Computed values

We ran r²SCAN on Ba$_{6}$Ti$_{5}$OS$_{15}$ (C222$_{1}$) and found that its distance to the next valence band is 0.00 eV.

When SrMg3Pd2 (P6/mmm) is calculated with r²SCAN, the width of hyperbolic range is 0.00 eV and the mean interband ε2 from 800 to 2500 nm is 30.

We ran r²SCAN on NiZnSb$_{2}$ (P-3m1) and found that its permittivity at 633 nm (ε1) is -14 and its permittivity at 633 nm (ε2) is 21.

We ran r2SCAN shifted to the HSE06 gap on Y$_{2}$HfO$_{5}$ (Cmcm) and found that its refractive index at long wavelengths is 1.85, its electronic permittivity is 3.43, its refractive index at 589 nm is 1.88, its birefringence at long wavelengths is 0.035, its birefringence at 589 nm is 0.037 and its Abbe number is 47.

We ran r²SCAN on Fe$_{5}$Ni$_{2}$Pt (I4/mmm) and found that its nearest neighbours (Fe–Ni) is 2.50 Å and its nearest neighbours (Fe–Pt) is 2.54 Å.

We ran r2SCAN+rVV10 on BiXeF9 (P-1) and found that its field gradient Vzz (Bi) is 22.9 ×10²¹ V/m², its field gradient's asymmetry (Bi) is 0.23, its quadrupole coupling size (Bi) is 234 MHz, its highest NQR line (Bi) is 38.8 MHz, its field gradient Vzz (Xe) is -259 ×10²¹ V/m² and its field gradient's asymmetry (Xe) is 0.02.

We ran HSE06 on Sr$_{2}$GaSnAs (P2$_{1}$/m) and found that its computed least direct gap is 0.72 eV, its computed band gap with spin-orbit coupling is 0.13 eV and its computed least direct gap with spin-orbit coupling is 0.72 eV.

When VWRhPt (Pmmm) is calculated with r²SCAN, the wavelength (dip in reflectance) is 410 nm and the reflectance (dip in reflectance) is 57 %.

When Sr$_{2}$UNpS$_{6}$ (P2$_{1}$/c) is calculated with r2SCAN+rVV10, the field gradient Vzz (Sr) is -3.76 ×10²¹ V/m², the field gradient's asymmetry (Sr) is 0.52, the quadrupole coupling size (Sr) is 27.7 MHz and the highest NQR line (Sr) is 4.52 MHz.

We ran r2SCAN+U on TlNiAu$_{2}$O$_{6}$ (C2/c) and found that its mean Bader charge (Tl) is 1.61 e, its mean Bader charge (Ni) is 1.46 e, its mean Bader charge (Au) is 1.25 e and its mean Bader charge (O) is -0.93 e.

When Na$_{2}$In$_{2}$GeS$_{6}$ (Cc) is calculated with r2SCAN+rVV10, the electrons per atom (filled shells, S 3p) is 4.7 and the band centre from the valence band top (filled shells, S 3p) is -1.61 eV.

When BiFeO$_{3}$ (R-3) is calculated with HSE06, the computed band gap is 3.19 eV.

We ran r²SCAN on Ag$_{8}$SiS$_{6}$ (Pmn2$_{1}$) and found that its nearest neighbours (Si–S) is 2.14 Å and its nearest neighbours (Ag–S) is 2.46 Å.

When BaLaBiNiO$_{6}$ (P1) is calculated with r2SCAN+U, the electron mass (at 17° from [101]) is 0.38 m_e, the electron mass (at 15° from b) is 0.55 m_e and the electron mass (at 15° from [10−1]) is 0.59 m_e.

We ran HSE06 on Ta$_{2}$NbO$_{7}$F (Cmmm) and found that its computed band gap is 3.22 eV.

We ran r²SCAN on La$_{6}$Au$_{2}$C (P2$_{1}$/c) and found that its computed band gap is 0.00 eV.

We ran r2SCAN+rVV10 on C$_{9}$H$_{11}$BrN$_{2}$O$_{3}$ (P-1) and found that its electron effective mass is 13.00 electron masses.

We ran r²SCAN on tetragonal Pd5AuTe (palladium gold telluride) (P4/mmm) and found that its states at Fermi level with spin-orbit coupling is 0.48 per eV per atom.

We ran r2SCAN+U+rVV10 shifted to the HSE06 gap on K$_{3}$Mn$_{2}$GeCl$_{9}$ (P-3m1) and found that its onset of direct absorption at 1 per μm is 4.13 eV, its computed onset above band gap is 0.35 eV, its onset of direct absorption at 10 per μm is 4.26 eV, its direct absorption at 589 nm is 0.00 per μm and its efficiency of an ideal solar cell 0.5 μm thick by direct absorption is 0.0 %.

We ran r²SCAN on Y$_{2}$Zn$_{3}$Sn$_{3}$ (Pmmm) and found that its formation energy is -0.41 eV per atom.

When MoGaAl (P-1) is calculated with r²SCAN, the resistivity times mean free path along worst axis is 69.4 ×10⁻¹⁶ Ω m².

We ran r2SCAN+U on Sr$_{2}$Mn$_{2}$O$_{5}$ (Cmmm) and found that its largest spin moment within a sphere is 3.13 μB. As measured, Sr2Mn2O5 (Pbam) has an ordered moment of 3.44 μB (for Mn, 20 K, neutron powder diffraction).

When Ca$_{2}$EuIrO$_{6}$ (R-3) is calculated with r²SCAN, the field gradient Vzz (Ca) is 3.51 ×10²¹ V/m², the field gradient's asymmetry (Ca) is 0.00, the quadrupole coupling size (Ca) is 3.46 MHz, the highest NQR line (Ca) is 0.742 MHz, the field gradient Vzz (O) is 7.15 ×10²¹ V/m² and the field gradient's asymmetry (O) is 0.22.

When pyrite PtP$_{2}$ is calculated with r²SCAN, the bulk over shear modulus is 1.44, the longitudinal sound speed is 6.37 km/s, the transverse sound speed is 3.82 km/s, the mean sound speed is 4.23 km/s, the Debye temperature is 504 K and the minimum lattice thermal conductivity is 1.2 W/(m K).

When Bi$_{4}$As$_{3}$Te (Pm) is calculated with r2SCAN+rVV10, the states at Fermi level with spin-orbit coupling is 0.35 per eV per atom.

We ran r2SCAN+rVV10 on La$_{5}$Ge$_{2}$Bi$_{2}$ (Cmce) and found that its site moments (Ge) is -0.03 μB.

When beta-CrAsO$_{4}$ is calculated with r2SCAN+U, the mean Bader basin volume (Cr) is 7.9 Å³, the mean Bader basin volume (As) is 7.4 Å³ and the mean Bader basin volume (O) is 13.0 Å³.

When BiCdS$_{2}$Cl (Pnma) is calculated with r²SCAN, the hole mass (along c) is 2.0 m_e, the hole mass (along b) is 2.4 m_e and the hole mass (along a) is 3.0 m_e.

When NaGdSiS$_{4}$ (P2$_{1}$) is calculated with r2SCAN shifted to the HSE06 gap, the refractive index at 589 nm (perpendicular to the ab plane) is 2.21, the refractive index at 589 nm (along b) is 2.25 and the refractive index at 589 nm (along a) is 2.31.

When ordered NbW$_{1.5}$Mo$_{0.5}$ (Cmmm) is calculated with r²SCAN, the permittivity at 633 nm (ε1) is -4.3 and the permittivity at 633 nm (ε2) is 24.

When U3Fe2C5 (I4/mmm) is calculated with r²SCAN, the absorption of a small sphere in water (400 to 700 nm) is 13 μm²/μm³ and the absorption of a small sphere in water (700 to 1350 nm) is 4.9 μm²/μm³.

We ran r2SCAN+rVV10 on C$_{15}$H$_{14}$N$_{4}$O$_{4}$ (P-1) and found that its distance to the next valence band is 0.22 eV.